First-principles data

formula, symmetry, system, method, remark, maximum zone-center phonon frequency (no LO-TO splitting) [cm^-1], measured
K2Se3, "Cmc21, #36", -3% biaxial (010) strain at constant perpendicular cell length, LDA, without LO-TO splitting, 239, -
Cd4Zn4Te7Se, "P3m1, #156", -, Stillinger-Weber (force field), without LO-TO splitting, 286, -
litharge (PbO), -, -, LDA, without LO-TO splitting, 444, -
hcp Li, -, "ε = +2% along [11-20], all other strain components zero", MEAM (force field), without LO-TO splitting, 247, -
CdZn5S5Te, "P3m1, #156", -, Stillinger-Weber (force field), without LO-TO splitting, 452, -
CdZnO2, "P3m1, #156", biaxially strained by +1.5% in the (0001) plane, PET-MAD-S 1.6 (machine-learned potential), without LO-TO splitting, 529, -
SrCd2As2, "P-3m1, #164", -, PBE, without LO-TO splitting, 155, -
Cd5S3Te2, "R3m, #160", -, r²SCAN, without LO-TO splitting, 287, -
Ta2TiVSi4, "P2/m, #10", -, PET-OMat-S (machine-learned potential), without LO-TO splitting, 397, -
Nb2S5, Cmmm, -, PET-MAD-S 1.6 (machine-learned potential), without LO-TO splitting, 386, -
Al5As2Sb3, "I-4m2, #119", biaxially strained by +1.5% in the (001) plane, PBE+D3(BJ), without LO-TO splitting, 352, -
1T-HfSe2, "P-3m1, #164", -, r2SCAN+rVV10, without LO-TO splitting, 221, -
wurtzite CdSe, -, [0001] axis strained uniaxially by +3%, PBE+D3, without LO-TO splitting, 179, -
IrMoO5, "Pmma, #51", -, PBEsol, without LO-TO splitting, 845, -
HgZnO2, P3m1, -, PBEsol, without LO-TO splitting, 560, -
CoAgCu, Imm2, -, SevenNet-0 (machine-learned potential), without LO-TO splitting, 205, -
LaYO3, "P-3m1, #164", biaxially strained by +1% in the (10-10) plane, PBEsol, without LO-TO splitting, 538, -
B20 CoGe, "P213, #198", -, LDA, without LO-TO splitting, 302, -
rock-salt LiCl, Fm-3m, -2% biaxial strain in the (110) plane, LDA, without LO-TO splitting, 277, "LiCl (Fm-3m): highest zone-centre phonon = 201 cm⁻¹ (film, far-infrared transmission)"
rock-salt TiN, Fm-3m, -, PBE+D3(BJ)-ATM, without LO-TO splitting, 531, -
Al2AsSb, "P3m1, #156", biaxially strained by -2% in the (0001) plane, PBEsol, without LO-TO splitting, 377, -
HfZr3S8, "P-4m2, #115", -, revPBE, without LO-TO splitting, 360, -
fcc CoH, -, -, PBEsol, without LO-TO splitting, 760, -
Fe4CoPtNi2, "P4/mmm, #123", -, MACE-MPA-0 (machine-learned potential), without LO-TO splitting, 250, -
B2 ZrRu, "Pm-3m, #221", 5 GPa, revPBE, without LO-TO splitting, 191, -
HfZr2CrF12, "R-3m, #166", -, PET-OMat-S (machine-learned potential), without LO-TO splitting, 566, -
GaAlNP, "P3m1, #156", -, SevenNet-l3i5 (machine-learned potential), without LO-TO splitting, 621, -
Gd2CoGa4Al4, P4/mmm, -, MACE-MPA-0 (machine-learned potential), without LO-TO splitting, 254, -
Zn8S5Se3, "P3m1, #156", -, Stillinger-Weber (force field), without LO-TO splitting, 463, -
Cs2PbO3, "Cmc21, #36", 4 GPa, PBEsol, without LO-TO splitting, 604, -
cubic LaAlO3, Pm-3m, +1% biaxial strain in the (111) plane, PET-OMat-S (machine-learned potential), without LO-TO splitting, 630, -
HfZrO4, "P-4m2, #115", [001] axis strained uniaxially by +0.8%, PBEsol, without LO-TO splitting, 658, -